DFT results

compound; space group; system; method; remark; calculated E_g [eV]; measured
Ir1 Ni2 Sc4 (0001) surface; R-3m, #166; d_slab = 14.4 Å; HSE; -; 0.0; -
Mg5 Pd4 Sn1 (110) surface; P4/mmm, #123; d_slab = 4.4 Å; HSE; -; 0.0; -
Ag5 Au3 Ca2 In4 Mg2; Cm, #8; -; r²SCAN; -; 0.0; -
Cu5 Pd4 (010) surface; Immm, #71; d_slab = 8.0 Å; r²SCAN; -; 0.0; -
Co1 Ta2 (100) surface; I4/mcm, #140; d_slab = 9.1 Å; SG4; -; 0.0; bulk Co1 Ta2 (C16, I4/mcm): band gap = 0 eV (a metal, no gap)
Au9Sn; C2/m; (010) surface, 8.3 Å film; HSE; -; 0.0; -
Ga6P2As3Sb; Cm; -; r²SCAN; -; 0.7; -
platinum monoboride; -; (11-20) slab, thickness: approx. 9 Å; HSE; -; 0.0; -
Mo2 Ru3 W1; P-6m2, #187; -; r²SCAN+SOC; -; 0.0; -
As1 Ti1 Zr1 (100) surface; I4/mmm, #139; d_slab = 5.6 Å; HISS; -; 0.0; -
In2 Pd1 Zr1 (001) surface; Cmcm, #63; d_slab = 6.9 Å; HSE; -; 0.0; -
lanthanum titanium trioxide; C2/m, #12; -; HISS+SOC; doubtful; 0.3; LaTiO3 (perovskite): band gap = 0.2 eV (Mott insulator)
Mg2 Ni1 O1 S3; Amm2, #38; -; BEEF-vdW; -; 0.0; -
C1 N3 Nb2 Ti2 (110) surface; P4/mmm, #123; d_slab = 6.5 Å; PBEsol+DMFT; -; 0.0; -
Al3 Cu1 Pt1 (11-20) surface; P3m1, #156; d_slab = 6.3 Å; AM05; -; 0.0; -
S1 Se3 Sn2; R-3m, #166; -; r²SCAN+D3(BJ); -; 0.6; -
B4 Zr3 (100) surface; Immm, #71; d_slab = 8.0 Å; SOGGA; -; 0.0; -
Sc2 Zn1 (100) surface; Pnma, #62; d_slab = 12.3 Å; HSE; -; 0.0; -
uranium dibismuthide (001) surface; P4/nmm, #129; d_slab = 8.8 Å; rVV10; not the ground state; 0.0; bulk UBi2 (P4/nmm): band gap = 0 eV (a metal, no gap)
Ga1 Ge1 Ir2 La1 (100) surface; P4/nmm, #129; d_slab = 10.5 Å; HSE; -; 0.0; -
Mn1 Ta2 (001) surface; I4/mmm, #139; d_slab = 4.8 Å; HSE03; -; 0.0; -
Ce1 Sn1; P6_3/mmc, #194; -; BEEF-vdW; -; 0.0; -
Ga1 Sc2 Sn3 (001) surface; I4_1/amd, #141; d_slab = 7.5 Å; HISS; -; 0.0; -
Be2Zn2CdSSe4; Imm2; -; HSEsol; -; 2.9; -